Calculated properties

Crystal; Space group; Case; Functional; Remark; Volume [Å³ per atom]; lab value
BaSrSn2Se4; P2/m; -; optB88-vdW; -; 31.3; -
monoclinic Ni5Fe; C2/m; -; MACE-MPA-0 (machine-learned potential); -; 11.1; -
As2S2Se; Immm; -; MS-B86bl; -; 22.2; -
tetragonal Co3YPu4; I4/mcm; -; BEEF-vdW; doubtful; 21.6; -
Ca2LaPt2PdGa3; Amm2; at 3 GPa; SG4; -; 19.3; -
orthorhombic In3La3Si; Imm2; -; DFT (r2SCAN); -; 29.9; -
UNi2Si2; I4/mmm; -; DFT (PBEsol); -; 14.3; volume = 15.01 Å³/atom (diffraction)
monoclinic ScSb3S2Se2Te2; Cm; -; r²SCAN+D3(BJ); -; 28.0; -
monoclinic ordered Hf0.5Zr0.5N; C2/m; -1% biaxial strain in the (001) plane; DFT (PBEsol); -; 11.4; -
rhombohedral In2Ta3S6; R32; -; DFT (r2SCAN); -; 22.4; -
tetragonal Sn4Hg4EuSr; P4mm; -; DFT (PBEsol); -; 27.6; -
monoclinic BiYSr2O2Te3; Cm; +2.4% biaxial strain in the (001) plane; PET-MAD-S 1.6 (machine-learned potential); -; 29.1; -
tetragonal RhCo5MoTa; P4/mmm; -; DFT (PBEsol); -; 11.8; -
rhombohedral AlSrB2O6; R-3; at 6 GPa; DFT (r2SCAN); -; 10.3; -
PbCd3Se3Te; Pmm2; -; PET-OMAD-S (machine-learned potential); -; 32.1; -
trigonal ordered In0.875Ga0.125Te0.375Se0.625; P3m1; +3% biaxial strain in the (0001) plane; MACE-MPA-0+D3(BJ) (machine-learned potential); -; 32.7; -
tetragonal ZnNbNO; P4/nmm; -; hybrid DFT (HSE06); -; 10.8; -
C2H2N2O; Pnma; -; PBEsol+D4; -; 11.0; -
rhombohedral SnIn2Au2Sb; R3m; -; optB86b-vdW; -; 25.1; -
C12H4F4Cl2O2; P-1; -; DFT (LDA); -; 11.3; -
MnOBr; Pmmn; -; rVV10; -; 18.1; -
hexagonal CrTiWC3; P-6m2; P-6m2 order with 0% unlike pairs; DFT (r2SCAN); -; 9.8; -
tetragonal Al2AgS4; P-42m; +1.5% biaxial strain in the (001) plane; optB88-vdW; -; 22.7; -
monoclinic LaHO2; P2_1/m; -; DFT (PBEsol); -; 13.1; -